CuHgSBr (Pmma): theory against experiment

### Volume
| source | value | notes |
|---|---|---|
| DFT (PBE) | 25.03 Å³/atom | calculated |
| PET-MAD-S 1.6 (machine-learned potential) | 24.2 Å³/atom | calculated |
| r2SCAN+D4 | 23.65 Å³/atom | calculated |
| r2SCAN+rVV10 | 23.48 Å³/atom | calculated |
| HSE06+D3 | 23.29 Å³/atom | calculated |
| DFT-LDA | 22.25 Å³/atom | calculated |
| expt. | 23.77 Å³/atom | diffraction |